formula, space group, case, theory, remark, result, measured
hexagonal vanadium diboride, -, -, LDA, -, lowest optical phonon at the zone centre (negative if imaginary) 488.3 cm⁻¹, -
antiperovskite Ca3OSn, Pm-3m, +1.5% biaxial strain in the (001) plane, r2SCAN, -, lowest optical phonon at the zone centre (negative if imaginary) 109.3 cm⁻¹, -
rhombohedral N2Nb3, R-3m, -, SevenNet-l3i5 (machine-learned potential), -, lowest optical phonon at the zone centre (negative if imaginary) -38.02 cm⁻¹, -
orthorhombic cesium niobate, Amm2, -, MACE-MPA-0+D3(BJ) (machine-learned potential), -, lowest optical phonon at the zone centre (negative if imaginary) 75.61 cm⁻¹, -
akimotoite (magnesium metasilicate), -, -1% uniaxial strain along [0001], r2SCAN+rVV10, -, lowest optical phonon at the zone centre (negative if imaginary) 300.0 cm⁻¹, -
Mg2CdZnO4, P4/mmm, at 3 GPa, PBEsol, -, lowest optical phonon at the zone centre (negative if imaginary) 111.5 cm⁻¹, -
trigonal GeSi2, P-3m1, +2% biaxial strain in the (0001) plane, Tersoff (force field), -, lowest optical phonon at the zone centre (negative if imaginary) 108.5 cm⁻¹, -
cubic CoHfSi, F-43m, -, SevenNet-0 (machine-learned potential), -, lowest optical phonon at the zone centre (negative if imaginary) 153.4 cm⁻¹, -
trigonal ordered CuGa0.5Al0.5O2, P-3m1, -, MACE-MPA-0 (machine-learned potential), -, lowest optical phonon at the zone centre (negative if imaginary) 62.41 cm⁻¹, -
trigonal BN3Sc2, P-3m1, -, SevenNet-l3i5 (machine-learned potential), -, lowest optical phonon at the zone centre (negative if imaginary) -835.7 cm⁻¹, -
monoclinic ordered InP0.2As0.8, Cm, -, MACE-MPA-0 (machine-learned potential), -, lowest optical phonon at the zone centre (negative if imaginary) 51.26 cm⁻¹, -
Cd2SeTe, P3m1, -3% biaxial strain in the (0001) plane, PET-OMat-S (machine-learned potential), -, lowest optical phonon at the zone centre (negative if imaginary) 29.13 cm⁻¹, -
hexagonal Si2TaTi, P-6m2, +2.4% uniaxial strain along [001], r2SCAN, -, lowest optical phonon at the zone centre (negative if imaginary) 138.3 cm⁻¹, -
WC-type vanadium nitride, P-6m2, "+3% uniaxial strain along [1-100], other dimensions held", LDA, -, lowest optical phonon at the zone centre (negative if imaginary) 562.8 cm⁻¹, -
rhombohedral NiW, R-3m, -, PET-OMat-S (machine-learned potential), -, lowest optical phonon at the zone centre (negative if imaginary) 103.8 cm⁻¹, -
orthorhombic O2SnZn, Imma, -, PBE+D3(BJ), -, lowest optical phonon at the zone centre (negative if imaginary) -101.1 cm⁻¹, -
orthorhombic Ge5Si, Imm2, -, PBEsol, -, lowest optical phonon at the zone centre (negative if imaginary) 76.00 cm⁻¹, -
tetragonal Ag5Br4F, I4/mmm, -, GFN1-xTB (tight binding), -, lowest optical phonon at the zone centre (negative if imaginary) -47.64 cm⁻¹, -
Al5P2As3, Imm2, -, GFN1-xTB (tight binding), -, lowest optical phonon at the zone centre (negative if imaginary) 61.05 cm⁻¹, -
orthorhombic AlGa2P3, Imm2, -, PBE, -, lowest optical phonon at the zone centre (negative if imaginary) 101.3 cm⁻¹; mean electronic relative permittivity 9.693, -
GeSe, -, "sheet, +0.75% biaxial strain in its plane", PET-OMat-S (machine-learned potential), doubtful: it relaxed to a cell whose proportions differ from the given one's by over 8%, lowest optical phonon at the zone centre (negative if imaginary) 22.69 cm⁻¹, -
tetragonal ordered PbZr0.5Ti0.5O3, P4mm, "-3% biaxial strain in the (100) plane, other dimensions held", PBEsol, -, lowest optical phonon at the zone centre (negative if imaginary) -67.24 cm⁻¹; mean electronic relative permittivity 6.848; long-wavelength refractive index (mean over directions) 2.617, "PbZr0.5Ti0.5O3 (alloy, P4mm): refractive index = 2.54 (film, ellipsometry at 633 nm); PbZr0.5Ti0.5O3 (perovskite, P4mm): electronic permittivity = 5.64 (film, spectroscopic ellipsometry)"
rhombohedral ordered Mg0.5Zn0.5O, R3m, -, rigid-ion Morse (force field), -, lowest optical phonon at the zone centre (negative if imaginary) 112.0 cm⁻¹, -
β-silicon nitride, P63/m, +0.75% uniaxial strain along [0001], PBE, -, lowest optical phonon at the zone centre (negative if imaginary) 175.3 cm⁻¹, -
In2GaPAs2, P3m1, -, r2SCAN, -, lowest optical phonon at the zone centre (negative if imaginary) 32.04 cm⁻¹, -
tetragonal AgErOS, I-4m2, -, SevenNet-l3i5 (machine-learned potential), -, lowest optical phonon at the zone centre (negative if imaginary) -239.6 cm⁻¹, -
monoclinic CoIn2Li3O6, C2/m, -, PET-OMAD-S (machine-learned potential), -, lowest optical phonon at the zone centre (negative if imaginary) 102.7 cm⁻¹, -
orthorhombic AlGa2N3, Cmc21, +1.2% uniaxial strain along [010], PBEsol, -, lowest optical phonon at the zone centre (negative if imaginary) 151.3 cm⁻¹; mean electronic relative permittivity 5.353; long-wavelength refractive index (mean over directions) 2.314, -
FePtNi6, P4/mmm, -, SevenNet-l3i5 (machine-learned potential), -, lowest optical phonon at the zone centre (negative if imaginary) 105.2 cm⁻¹, -
rhombohedral ordered Sn0.4Si0.6C, R3m, -, MACE-MPA-0 (machine-learned potential), -, lowest optical phonon at the zone centre (negative if imaginary) 47.50 cm⁻¹, -
cubic Ag2GaLi, Fm-3m, on the lattice of LiAg2Al, PET-MAD-S 1.6 (machine-learned potential), -, lowest optical phonon at the zone centre (negative if imaginary) 101.0 cm⁻¹, -
hexagonal AgInNi, P63/mmc, -, PET-OMat-S (machine-learned potential), -, lowest optical phonon at the zone centre (negative if imaginary) -60.38 cm⁻¹, -